DFT results

In experiments on Li2BeSiO4 (liberite, Pc), the density is 2.69 g/cm³ (from X-ray cell). When Li2BeSiO4 in Pmn21 is calculated with DFT-r2SCAN, the density is 2.74 g/cm³, the energy above competing phases is 37 meV/atom and the cohesive energy is 5.67 eV/atom.

Experimentally, CsCu2Cl3 (Cmcm) has a volume of 26.32 Å³/atom (diffraction). When CsCu2Cl3 in Cmcm, orthorhombic is calculated with DFT-r2SCAN, the volume is 26.5 Å³ per atom.

We ran DFT-r2SCAN on the (010) facet of ZrPd in Cmcm, orthorhombic and found that its surface energy is 1.62 J/m².

When barium tetraborate (BaB4O7) in C2, monoclinic is calculated with DD-r²SCANH with spin-orbit coupling, the excess of the least direct gap over the band gap by DD-r2SCANH is 0.14 eV.

When LuHf2TaO8 in Fmm2 is calculated with DFT-r2SCAN, the density is 10.14 g/cm³, the energy above competing phases is 44 meV/atom and the cohesive energy is 7.60 eV/atom.

When Ra2SrMoO6 in P63mc, hexagonal is calculated with DFT-HSE06, the calculated band gap is 3.83 eV.

When GdFe3NiB4 in Pmn21, orthorhombic is calculated with DFT-r2SCAN, the volume is 10.1 Å³ per atom.

When SrHgO2 in R-3m, rhombohedral is calculated with r²SCAN+rVV10, the density is 6.69 g/cm³, the energy above competing phases is -131 meV/atom and the cohesive energy is 3.97 eV/atom.

We ran r²SCAN+D4 on CH2NCl5 in P21/m, monoclinic and found that its energy of formation is -0.28 eV per atom.

We ran DFT (LDA) on Si7B6O23 in Ima2 (compare: mixture) and found that its volume in LDA is 23.42 Å³ per atom and its formation energy in LDA is -2.879 eV per atom.

When CaSiN2 in I-42d is calculated with DFT-r2SCAN, the electronic permittivity by r2SCAN is 4.64.

We ran DFT-r2SCAN on Pt2RhGa in I4/mmm (no spin) and found that its density is 15.98 g/cm³, its cohesive energy is 5.24 eV/atom and its states at Fermi level is 1.42 per eV per atom.

We ran DFT-r2SCAN on Mg3WN4 in P-43m and found that its density is 3.32 g/cm³, its energy above competing phases is 564 meV/atom and its cohesive energy is 4.54 eV/atom.

Measurements on BiF5 (I4/m) find a volume of 15.26 Å³/atom (diffraction). When bismuth(V) fluoride (BiF5) in I4/mcm, tetragonal is calculated with r²SCAN+D4, the volume is 11.1 Å³ per atom.

We ran the filling of voids (a learned potential's choice of filling) on YScCu2Ge2 in P-3m1 (element: H) and found that its H atoms taken up per formula unit is 2.

When AgVF8 in P-1, triclinic is calculated with r²SCAN+U, the density is 3.96 g/cm³ and the energy above competing phases is 70 meV/atom.

We ran DFT-HSE06 on LuHfHO3 in P-1 and found that its calculated least direct gap is 5.18 eV.

We ran r²SCAN+rVV10 on RbAuSe in Cmme and found that its energy of formation is -0.72 eV per atom.

We ran DFT-r2SCAN on CsAg2AuTe2 in C2/c and found that its calculated least direct gap is 1.71 eV.

We ran DFT-PBE on PrB2 in P6/mmm, hexagonal and found that its bulk modulus is 134 GPa.

We ran r²SCAN+rVV10 on Cs2ThBi2 in Ibam, orthorhombic and found that its energy of formation is -0.53 eV per atom.

We ran DFT-r2SCAN on NaBiCu2O4 in Imm2, orthorhombic and found that its net moment is 0.00 μB per atom.

When BeCN2 in P21/c, monoclinic is calculated with DFT-r2SCAN, the energy of formation is -0.59 eV per atom.

Experimentally, Ba2MgB6O12 (R-3) has an optical gap of 6.97 eV (single crystal, UV transmission cut-off). We ran G0W0 with the Bethe-Salpeter equation (from r²SCAN) on Ba2MgB6O12 in R-3, rhombohedral (remark: estimated for the indirect exciton, with the direct one at 7.54 eV) and found that its calculated optical gap by G0W0 and the Bethe-Salpeter equation is 7.18 eV.

We ran DFT-PBE on Na2CaSb2 in P42/mnm and found that its net moment is 0.00 μB per atom.

We ran DFT-HSE06 on GaMoO3 in R-3, rhombohedral and found that its calculated band gap is 3.32 eV.

When KCoVO4 in R-3 is calculated with r²SCAN+U+rVV10, the net moment is 0.00 μB per atom.

When SrCoScO5 in C2/c, monoclinic is calculated with r²SCAN+U, the largest atomic moment is 2.95 μB, the magnetisation is 0.41 T and the lead of parallel spins over the best other order is 8 meV per magnetic atom.

We ran r²SCAN+rVV10 on RbAgCl4 in I4/mcm, tetragonal and found that its density is 3.09 g/cm³, its energy above competing phases is 91 meV/atom and its cohesive energy is 2.62 eV/atom.

We ran DFT-r2SCAN on SrLaCuFeO5 in Pmmm, orthorhombic and found that its energy of formation is -2.38 eV per atom.

We ran AFQMC on cohesion (with the RPA's size correction) on AlSbO4 in P2/c and found that its cohesive energy by AFQMC is 5.21 eV per atom and its share of the cohesive energy that comes from correlation is 42 %.

When HgWO4 in Pnc2 is calculated with r²SCANh, the net moment is 0.00 μB per atom.